triclinic Cd<sub>2</sub>Zn<sub>3</sub>HgS<sub>5</sub>Te [P1, #1] was studied in PET-OMat-S (machine-learned potential), where its V/N equals 24.5 Å^3/atom.
Within HSE, orthorhombic YTaN<sub>2</sub>O (010) [Pmc2<sub>1</sub>, #26] (film thickness 18.4 Å) is found to have a calculated energy band gap of 3.30 eV. In the lab, bulk YTaN2O (alloy, Pnma) shows a band gap of 2.1 eV (diffuse reflectance).
Within GGA-PBEsol, tetragonal Y<sub>2</sub>Cu<sub>4</sub>GaAl<sub>3</sub> [P-4m2, #115] is found to have an electronic density of states near the Fermi level (within about 0.4 eV) of 0.490 states/eV per atom.
Within GGA-PBEsol, rhombohedral MgCd<sub>4</sub>S<sub>2</sub>Te<sub>3</sub> (11-20) [R3m, #160] (film thickness 4.4 Å) is found to have an E<sub>vac</sub> − E<sub>VBM</sub> of 5.71 eV.
Within SCAN, an atomically thin sheet of monoclinic Bi<sub>2</sub>Sb<sub>2</sub>STe<sub>5</sub> [Cm, #8] (1 layer thick) (remark: doubtful: it includes the strain energy of another functional's geometry) is found to have a heat of formation of -0.12 eV/atom.
Within GGA-PBEsol, a (100) film of ZrS (about 9 Å thick, with O for the outermost S) is found to have an electronic density of states near the Fermi level (within about 0.2 eV) of 0.670 states/eV per atom.
A neutral Rb vacancy in RbScTe2 [R3m] (28-atom cell) was studied in HSE, where its calculated largest gap near E<sub>F</sub> equals 1.721 eV and its calculated ε(lowest unoccupied) − ε(highest occupied) equals 0.000 eV.
Within GW (G₀W₀@HSE06), orthorhombic Ca<sub>2</sub>SnO<sub>4</sub> [Pbam, #55] is found to have a calculated largest gap near E<sub>F</sub> of 5.243 eV and a calculated ε(lowest unoccupied) − ε(highest occupied) of 5.243 eV. Measurements on it find a band gap of 5.05 eV.
monoclinic SnPt<sub>2</sub>S<sub>2</sub>Se<sub>4</sub> [C2/m, #12] was studied in rVV10 (remark: doubtful: the gap is so narrow that the bands may be crossed or inverted), where its calculated energy band gap equals 0.07 eV.
Within GGA-PBEsol, tetragonal Y<sub>3</sub>Ag<sub>2</sub>Al [P4/mmm, #123] is found to have a V/N of 22.9 Å^3/atom.
LiNbO3-type MgSnO<sub>3</sub> was studied in HSEsol, where its calculated minimum direct band gap equals 4.236 eV.
A neutral Be vacancy in tetragonal Sr<sub>3</sub>BeN<sub>2</sub>O [P4/mmm, #123] (supercell size: 28 atoms) was studied in r²SCAN (remark: doubtful: the moment doesn't fit the electron count, so bands are partly filled on this k-mesh), where its M<sub>tot</sub> per cell equals 1.772 μ_B and its maximum local spin moment equals 0.747 μ_B.